1. Nb4AlC3 in P63/mmc, No. 194: revTPSS elastic stiffness c33 361 GPa, elastic stiffness c44 172 GPa, elastic stiffness c66 156 GPa
2. Ta4AlC3 in P63/mmc, No. 194: DFT (r2SCAN) elastic stiffness c33 393 GPa, elastic stiffness c44 183 GPa, elastic stiffness c66 151 GPa
3. hcp Y in P63/mmc: B3LYP elastic stiffness c33 67.3 GPa, elastic stiffness c44 24.1 GPa, elastic stiffness c66 27.0 GPa; vs experiment: C33 76.9 GPa, C44 24 GPa, C66 24.7 GPa
4. scheelite-type CaWO4: revPBE elastic stiffness c33 98.0 GPa, elastic stiffness c44 24.3 GPa, elastic stiffness c66 28.8 GPa; vs experiment: C33 128 GPa (single crystal, 293 K), C44 35.2 GPa (1.5 K, ultrasound velocities), C66 44.9 GPa (single crystal, 293 K)
5. galaxite (MnAl2O4): DFT (PBEsol) elastic stiffness c33 269 GPa, elastic stiffness c44 90.1 GPa, elastic stiffness c66 90.1 GPa; vs experiment: C44 124.9 GPa (single crystal, Brillouin scattering)
6. η-TiNi3: AM05 elastic stiffness c33 405 GPa, elastic stiffness c44 95.1 GPa, elastic stiffness c66 114 GPa
7. colquiriite-type LiSrAlF6: r2SCAN+D3 elastic stiffness c33 106 GPa, elastic stiffness c44 47.5 GPa, elastic stiffness c66 33.2 GPa
8. EuTiO3 in Pm-3m: BEEF-vdW elastic stiffness c33 312 GPa, elastic stiffness c44 97.5 GPa, elastic stiffness c66 97.5 GPa; vs experiment: C44 116.3 GPa (cubic perovskite, single crystal, 288 K, resonant ultrasound spectroscopy)
9. Ti3AlC2 MAX phase: BEEF-vdW elastic stiffness c33 297 GPa, elastic stiffness c44 121 GPa, elastic stiffness c66 139 GPa
10. CeB6 in Pm-3m, No. 221: revPBE+D3 elastic stiffness c33 504 GPa, elastic stiffness c44 75.4 GPa, elastic stiffness c66 75.4 GPa; vs experiment: C44 81 GPa (single crystal, 200 K, ultrasonic)
11. pyrochlore Yb2Ti2O7: DFT (PBE) elastic stiffness c33 310 GPa, elastic stiffness c44 86.1 GPa, elastic stiffness c66 86.1 GPa
12. hexagonal close-packed Tc: r2SCAN+D4 elastic stiffness c33 585 GPa, elastic stiffness c44 117 GPa, elastic stiffness c66 128 GPa